[GGA-PBEsol] CaAuInGa in Cmc2_1, orthorhombic: volume = 21 Å³/atom
[SevenNet-l3i5 (machine-learned potential)] Co2NiGa in P4/mmm, tetragonal: volume = 12 Å³/atom
[PET-OMAD-S (machine-learned potential)] Na3LuCl6 in R-3, rhombohedral: volume = 26 Å³/atom
[SevenNet-0 (machine-learned potential)] BaSrIn4O8 in Pm: volume = 16 Å³/atom
[r²SCAN] Zn3CdSi4As8 in C2, monoclinic: volume = 22 Å³/atom
[PET-OMat-S (machine-learned potential)] MgZr3Sc3Sn in Pm, monoclinic: volume = 23 Å³/atom
[DFT-LDA] Se4TeO in C2: volume = 24 Å³/atom
[GGA-PBEsol] Ca3Sn in P63/mmc: volume = 30 Å³/atom
[OFR2] Hg4PoTe3 in Pm-3m: volume = 28 Å³/atom
[GGA-PBEsol] cementite-type Cr3C: volume = 9 Å³/atom
[PET-OMAD-S (machine-learned potential)] Cd2Mg3HgZn2S8 in C2, monoclinic: volume = 22 Å³/atom
[HSE] SrAs2Se2S2 in P1, triclinic: volume = 29 Å³/atom
[HSE] KZnScCl6 in C2, monoclinic: volume = 28 Å³/atom
[GGA-PBEsol] Ta3WAl12 in Immm, orthorhombic: volume = 15 Å³/atom
[GGA-PBEsol] TiCuAl2 in R-3m: volume = 15 Å³/atom
[r²SCAN] Ti6Ni2N in C2/m: volume = 14 Å³/atom
[PET-OMAD-S (machine-learned potential)] Zr4Se7S in R3m, rhombohedral: volume = 25 Å³/atom
[PET-OMat-S+D3(BJ) (machine-learned potential)] Al5GaN2P3As in Cm, monoclinic: volume = 17 Å³/atom
[GGA-PBEsol] Mg5RhIn2 in Amm2, orthorhombic: volume = 19 Å³/atom
[GGA-PBEsol] MgRhZn in I4/mmm, tetragonal: volume = 16 Å³/atom
[r²SCAN] Ga3AlP3As in Pm, monoclinic: volume = 21 Å³/atom
[r²SCAN] monoclinic Pt3Si: volume = 15 Å³/atom
[PET-MAD-S 1.6 (machine-learned potential)] Hf3RhAu2Al3 in P-62m, hexagonal: volume = 18 Å³/atom
[r²SCAN] Rb4Cd4O2SeS3 in P1, triclinic: volume = 26 Å³/atom
[Stillinger-Weber (force field)] Cd6Zn4Se2Te5S3 in Pm, monoclinic: volume = 27 Å³/atom
[vdW-DF3-opt2] TaNbPd6 in P-6m2: volume = 15 Å³/atom
[GGA-PBEsol] Gd2S3-type Y2O3: volume = 13 Å³/atom; vs experiment: Y2O3 (Ia-3): volume = 14.91 Å³/atom (diffraction)
[GGA-PBEsol] MnGa3 in P4_2/mnm, tetragonal: volume = 16 Å³/atom
[MACE-MPA-0 (machine-learned potential)] Sc4Co3Ga in P4/mmm, tetragonal: volume = 16 Å³/atom
[GGA-PBEsol] SrRuOsO6 in P312 (remark: doubtful): volume = 14 Å³/atom
[PET-MAD-S 1.6 (machine-learned potential)] Zr3Ir2AuAl3 in P-62m, hexagonal: volume = 18 Å³/atom
[r²SCAN] Cs2SeCl6 in Fm-3m, cubic: volume = 31 Å³/atom; vs experiment: volume = 30.00 Å³/atom (diffraction)